When Hg₄BeSe₅ [I4̄] (start: HSE06) is calculated with GW (G₀W₀@HSE06), the calculated band gap is 0.84 eV.

When Bi₃O₂F₅ [Pnma] is calculated with r2SCAN, the calculated band gap is 3.86 eV.

When anti-Th3P4-type Gd₄Sb₃ is calculated with r2SCAN+rVV10, the calculated band gap is 0.00 eV. Measurements on it find a band gap of 0 eV (anti-Th3P4 type (anti D7_3), metallic, no gap).

When Sr₂ZnTeO₆ [P2₁/c] is calculated with HSE06, the calculated band gap is 3.50 eV. As measured, Sr2ZnTeO6 (C2/m) has a band gap of 4.14 eV (powder, 298 K, diffuse reflectance).